1. SrFe2P4O14 (P-1), magnetic moments reversed on every other (001) plane: GGA-PBE volume 13 Å³/atom [experiment: SrFe2P4O14 (P-1): volume = 12.15 Å³/atom (298 K, diffraction)]
2. AlNbAs2Br2, nanosheet, in-plane strain: +1.6%, biaxial: DFT-LDA (remark: doubtful) ionization potential 5.8 eV
3. Bi2RuFeO6 (R3), under +6.75% shear between [1-100] and [0001]: GGA-PBEsol density of states within about 0.2 eV of the Fermi level 0.687 states/eV per atom, spin polarisation near the Fermi level 10.67 %, largest spin moment on one atom 3.550 μB, energy relative to the unstrained cell 7.646 meV/atom, shear stress 2.852 GPa
4. Fe5Co4Mn (P4/mmm): GGA-PBEsol density 8.674 g/cm³, mean distance to the nearest neighbour 2.416 Å, lattice constant a 2.793 Å, lattice constant c 13.99 Å, mean distance from the Mn site to its 12 nearest neighbours 2.538 Å
5. Mo2S3Se (P3m1), +3% axial strain in the [1-100] direction: GFN1-xTB (tight binding) (remark: doubtful: it relaxed to a cell whose proportions differ from the given one's by over 8%; without LO-TO splitting) highest zone-center phonon 391 cm-1
6. VCoSi (Pnma): GGA-PBE volume 12 Å³/atom [experiment: volume = 12.23 Å³/atom (293 K, diffraction)]
7. NbW3S8 (P-6m2): GFN1-xTB (tight binding) lowest optical phonon at the zone centre (negative if imaginary) 13.00 cm⁻¹
8. WMoO5 (I4mm): GGA-PBE lattice constant a 5.254 Å, lattice constant c 9.070 Å, density 4.772 g/cm³, mean distance to the nearest neighbour 1.876 Å